Calculated properties

With DFT-LDA, we obtain for ordered W0.25Mo0.75N (Imm2) (-1.2% axial strain in the [001] direction) a near-Fermi-level density of states (DOS, window half-width ≈ 0.2 eV) of 0.513 states/eV per atom, a ΔE vs. the undeformed cell of 2.579 meV/atom and a longitudinal stress in uniaxial tension (+) or compression (−) of -6.997 GPa.
Calculations on CaAl2PbO6 (P4/mmm) (at 1.5 GPa) with DFT (PBE) yield a near-Fermi-level density of states (DOS, window half-width ≈ 0.2 eV) of 0.539 states/eV per atom.
With r2SCAN+rVV10, we obtain for a sheet of TaTeSe (+2.4% uniaxial strain in its plane, at right angles to a shortest lattice vector) a near-Fermi-level density of states (DOS, window half-width ≈ 0.2 eV) of 0.854 states/eV per atom, a ΔE vs. the undeformed cell of 5.345 meV/atom and an in-plane uniaxial stress (+ tensile, − compressive) of 2.027 N/m.
With DFT-LDA, we obtain for breithauptite (nickel antimonide) a near-Fermi-level density of states (DOS, window half-width ≈ 0.2 eV) of 0.491 states/eV per atom and a mean Fermi speed of 6.837 10⁵ m/s.
Calculations on Ag2Cu2Al (I4mm) (-2.4% (001) biaxial strain) with DFT (PBEsol) yield a near-Fermi-level density of states (DOS, window half-width ≈ 0.2 eV) of 0.271 states/eV per atom, a ΔE vs. the undeformed cell of 2.085 meV/atom and a mean in-plane stress σ_∥ (positive = tensile) of -0.982 GPa.
With DFT (PBEsol), we obtain for HgInO2 (P4mm) a near-Fermi-level density of states (DOS, window half-width ≈ 0.2 eV) of 0.351 states/eV per atom.
With DFT-LDA, we obtain for TaPt2Te6 (C2/m) (at a pressure of 3 GPa) a near-Fermi-level density of states (DOS, window half-width ≈ 0.2 eV) of 0.486 states/eV per atom.
Calculations on Fe2PtNi5 (Cmmm) with DFT (r2SCAN) yield a near-Fermi-level density of states (DOS, window half-width ≈ 0.2 eV) of 0.599 states/eV per atom, a spin polarization near E_F of -53.46 % and a maximum local spin moment of 3.216 μ_B.
Calculations on silver chromium diselenide (AgCrSe2) (R-3m) with revPBE (remark: doubtful) yield a near-Fermi-level density of states (DOS, window half-width ≈ 0.2 eV) of 0.095 states/eV per atom and a spin polarization near E_F of 91.08 %.
With DFT (PBE), we obtain for B2 ruthenium aluminide (Pm-3m) a near-Fermi-level density of states (DOS, window half-width ≈ 0.2 eV) of 0.821 states/eV per atom, a mean Fermi speed of 5.419 10⁵ m/s, a G_VRH of 105.9 GPa, a Hill-averaged Young's modulus of 269.9 GPa, a C11 of 311.8 GPa and a C12 of 143.6 GPa. When it is measured, the shear modulus is 106 GPa (polycrystal, experimental column of Table 8) and the Young's modulus is 267 GPa (B2).
With PBE+D3(BJ), we obtain for CuBiH4 (Cmmm) (at a pressure of 1 GPa) a near-Fermi-level density of states (DOS, window half-width ≈ 0.2 eV) of 0.227 states/eV per atom.
With PBE+D3(BJ), we obtain for NbWSSe3 (P3m1) a near-Fermi-level density of states (DOS, window half-width ≈ 0.2 eV) of 0.456 states/eV per atom.
Calculations on Nb2CSi (R-3m) with revPBE yield a near-Fermi-level density of states (DOS, window half-width ≈ 0.2 eV) of 0.711 states/eV per atom and a mean Fermi speed of 4.439 10⁵ m/s.
Calculations on ordered VSi0.5Ge1.5 (Amm2) with PBE+SOC yield a near-Fermi-level density of states (DOS, window half-width ≈ 0.2 eV) of 0.449 states/eV per atom.
With DFT (PBE), we obtain for Ba3Sr2Bi3 (P-4m2) a near-Fermi-level density of states (DOS, window half-width ≈ 0.2 eV) of 0.606 states/eV per atom.
Calculations on WMo2 (Fmmm) with DFT (r2SCAN) yield a near-Fermi-level density of states (DOS, window half-width ≈ 0.2 eV) of 0.492 states/eV per atom and a mean Fermi speed of 7.947 10⁵ m/s.
With DFT (PBE), we obtain for Ni6BSi2 (P-62m) a near-Fermi-level density of states (DOS, window half-width ≈ 0.2 eV) of 0.439 states/eV per atom.
Calculations on MgBi (P-6m2) (+2% biaxial strain in the (0001) plane) with DFT-LDA yield a near-Fermi-level density of states (DOS, window half-width ≈ 0.2 eV) of 0.514 states/eV per atom, a mean Fermi speed of 9.879 10⁵ m/s and a mean in-plane stress σ_∥ (positive = tensile) of -0.106 GPa.
With r2SCAN+rVV10, we obtain for MoSnS2Se2 (P3m1) a near-Fermi-level density of states (DOS, window half-width ≈ 0.2 eV) of 0.228 states/eV per atom.
With PBE+rVV10L, we obtain for Hf3VCN3 (Amm2) a near-Fermi-level density of states (DOS, window half-width ≈ 0.2 eV) of 0.363 states/eV per atom, a spin polarization near E_F of 11.81 % and a maximum local spin moment of 0.972 μ_B.
Calculations on GeSiCSn (Pmm2) (at 10 GPa) with DFT (PBEsol) yield a near-Fermi-level density of states (DOS, window half-width ≈ 0.2 eV) of 0.240 states/eV per atom and a mean Fermi speed of 8.883 10⁵ m/s.
With DFT (PBEsol), we obtain for Cu3Ag3Sn2 (Pmm2) (+1% (001) biaxial strain) a near-Fermi-level density of states (DOS, window half-width ≈ 0.2 eV) of 0.263 states/eV per atom and a mean in-plane stress σ_∥ (positive = tensile) of 1.113 GPa.
With LDA (VWN), we obtain for Ta4NbC5 (R-3m) (-3% uniaxial strain along [0001]) a near-Fermi-level density of states (DOS, window half-width ≈ 0.2 eV) of 0.359 states/eV per atom.
With DFT (PBE), we obtain for ZrMnAuIn (P4mm) a near-Fermi-level density of states (DOS, window half-width ≈ 0.2 eV) of 0.772 states/eV per atom, a mean Fermi speed of 3.375 10⁵ m/s, a spin polarization near E_F of -46.13 % and a maximum local spin moment of 3.175 μ_B.